Computed values

When VO2(B) [#12] is calculated with DFT-PBE, the shortest distance from V to another atom is 1.702 Å. We ran DFT-PBE on tetragonal ZrTaC2 [#123] (ε_biax = +1.6% in the (001) plane, all other strains zero) and found that its computed band gap is 0.00 eV. When rhombohedral NiO [#166] is calculated with WC, the elastic constant C44 is 98.34 GPa, the largest spin moment on one atom is 1.325 μB, the Poisson's ratio (Hill average) is 0.348, the longitudinal speed of sound in a polycrystal is 6.689 km/s, the transverse speed of sound in a polycrystal is 3.233 km/s and the elastic Debye temperature is 524.0 K. In the lab, NiO (R-3m) shows an ordered moment of 1.8 μB (NaCl type, rhombohedrally distorted, for Ni), a Poisson's ratio of 0.28 (single crystal, 298 K, Voigt-Reuss-Hill average of measured pseudocubic elastic constants), a longitudinal speed of sound of 6.58 km/s (trigonal, single crystal, 296 K, Hill average from single-crystal constants, ultrasonic pulse), a transverse speed of sound of 3.651 km/s (trigonal, single crystal, 296 K, Hill average from single-crystal constants, ultrasonic pulse) and a Debye temperature of 571.8 K (trigonal, single crystal, 300 K, from elastic constants, ultrasonic pulse). We ran LDA+U on tetragonal HfWO5 [#107] and found that its volume is 18.9 Å³ per atom. We ran GW (G0W0 from PBE) on tetragonal SiO2 [#141] and found that its computed band gap is 9.01 eV. In the lab, SiO2 (phase not stated) shows a band gap of 9.0 eV (indirect). When tetragonal KNaFeF4 [#107] (under 12 GPa) is calculated with DFT-r2SCAN, the magnetic moment is 0.00 μB per atom. We ran PET-OMat-S (machine-learned potential) on monoclinic CoNiGeSi [#11] and found that its volume is 12.8 Å³ per atom. When delta′-LiAl3 (+0.75% uniaxial strain parallel to [111]) is calculated with DFT (LDA), the volume is 15.7 Å³ per atom. We ran DFT-r2SCAN on cubic NiAu7 [#225] and found that its volume is 16.7 Å³ per atom. When monoclinic YSc6InN8 [#6] is calculated with DFT (LDA), the lattice constant a is 6.371 Å, the lattice constant b is 3.194 Å, the lattice constant c is 9.036 Å, the density is 5.288 g/cm³, the mean distance to the nearest neighbour is 2.203 Å and the β of the conventional cell is 90.21 °. We ran DFT-PBE on monoclinic K3GaTe3 [#14] and found that its density is 3.367 g/cm³, its mean distance to the nearest neighbour is 3.025 Å, its lattice constant a is 8.690 Å, its lattice constant b is 15.05 Å, its lattice constant c is 10.62 Å and its β of the conventional cell is 125.9 °. When tetragonal Sn2Ge2TeO [#99] is calculated with DFT-PBE, the computed band gap is 0.00 eV.